HSE gives Ta2AlO6 [Cmmm] a calculated smallest direct band-gap energy E_g,dir of 1.17 eV and a calculated energy gap including spin-orbit interaction of 1.05 eV.
HSE predicts that ReCs2F7 [C2/c] has a calculated smallest direct band-gap energy E_g,dir of 4.43 eV.
HSE predicts that β-VAg3O4 has a calculated smallest direct band-gap energy E_g,dir of 2.32 eV.
PBE0 predicts that Ga4K2O7 [C2221] has a calculated smallest direct band-gap energy E_g,dir of 5.14 eV, a calculated energy gap including spin-orbit interaction of 5.02 eV, a mass per unit volume of 4.01 g/cc and a formation energy with respect to competing phases of 50 meV/atom.
r2SCAN+U predicts that Zn2Ni11O13 [Immm] has a calculated smallest direct band-gap energy E_g,dir of 3.16 eV.
In experiments on Sb2Te3 (R-3m), the density is 6.44 g/cm³ (298 K). HSE06+D3 predicts that Sb2Te3 [Pnma] has a calculated smallest direct band-gap energy E_g,dir of 0.91 eV, a mass per unit volume of 6.81 g/cc and a formation energy with respect to competing phases of 34 meV/atom.
HSE gives Cr2MnK2S6 [Cm] a calculated smallest direct band-gap energy E_g,dir of 1.42 eV.
HSE predicts that InZnAgTe3 [C222] has a calculated smallest direct band-gap energy E_g,dir of 0.98 eV.
HSE predicts that MgCu2SiTe4 [I-42m] has a calculated smallest direct band-gap energy E_g,dir of 1.62 eV.
HSE predicts that ZnCu2GeTeS3 [P1] has a calculated smallest direct band-gap energy E_g,dir of 1.64 eV, a mass per unit volume of 4.86 g/cc and a formation energy with respect to competing phases of 41 meV/atom.
HSE predicts that Au4GeO4 [P42/n] has a calculated smallest direct band-gap energy E_g,dir of 1.58 eV.
Experiment gives Mg3P2 (Ia-3) a band gap of 1.6 eV (approximate value). HSE predicts that Mg3P2 [P42/nmc] has a calculated smallest direct band-gap energy E_g,dir of 2.10 eV.
HSE predicts that Al2Zn3S6 [Cm] has a calculated smallest direct band-gap energy E_g,dir of 3.75 eV.
Measurements on RbScSe2O6 (P63mc) find an optical gap of 4.9 eV (298 K, UV-vis diffuse reflectance). r²SCAN gives RbScSe2O6 [R-3] a calculated smallest direct band-gap energy E_g,dir of 4.39 eV.
HSE gives Ca2GeO4 [Imma] a calculated smallest direct band-gap energy E_g,dir of 4.91 eV.
HSE predicts that Nb2ZrZnO8 [P2] has a calculated smallest direct band-gap energy E_g,dir of 4.92 eV and a calculated energy gap including spin-orbit interaction of 4.85 eV.
HSE predicts that stannite-type InZn2CuSe4 has a calculated smallest direct band-gap energy E_g,dir of 1.44 eV, a calculated energy gap including spin-orbit interaction of 1.34 eV, a mass per unit volume of 5.40 g/cc and a formation energy with respect to competing phases of 4 meV/atom.
PBE0 predicts that Ca3Zr2O7 [Cmcm] has a calculated smallest direct band-gap energy E_g,dir of 5.85 eV, a calculated energy gap including spin-orbit interaction of 5.85 eV, a mass per unit volume of 4.22 g/cc and a formation energy with respect to competing phases of 55 meV/atom.
Experiment gives ZnMgO2 (alloy, P63mc) a band gap of 4.5 eV (film). HSE predicts that ZnMgO2 [R-3m] has a calculated smallest direct band-gap energy E_g,dir of 4.83 eV, a mass per unit volume of 5.31 g/cc and a formation energy with respect to competing phases of 64 meV/atom.
HSE gives SnHgNa2S4 [I-4] a calculated smallest direct band-gap energy E_g,dir of 2.59 eV and a calculated energy gap including spin-orbit interaction of 2.58 eV.
In the lab, InAgS2 (Pna21) shows a band gap of 1.94 eV (powder, diffuse reflectance) and a band gap of 2.01 eV (10 K, photoluminescence). In the lab, InAgS2 (chalcopyrite, I-42d) shows a density of 5 g/cm³ (low-temperature form). HSE gives orthorhombic InAgS2 a calculated smallest direct band-gap energy E_g,dir of 1.66 eV, a calculated energy gap including spin-orbit interaction of 1.65 eV, a mass per unit volume of 4.79 g/cc and a formation energy with respect to competing phases of -63 meV/atom.
HSE gives InAlO3 [P63/mmc] a calculated smallest direct band-gap energy E_g,dir of 4.44 eV and a calculated energy gap including spin-orbit interaction of 4.11 eV.
HSE predicts that InNaCl3 [R3] has a calculated smallest direct band-gap energy E_g,dir of 3.61 eV.
HSE predicts that MgCaGeO4 olivine has a calculated smallest direct band-gap energy E_g,dir of 5.56 eV and a calculated energy gap including spin-orbit interaction of 5.56 eV.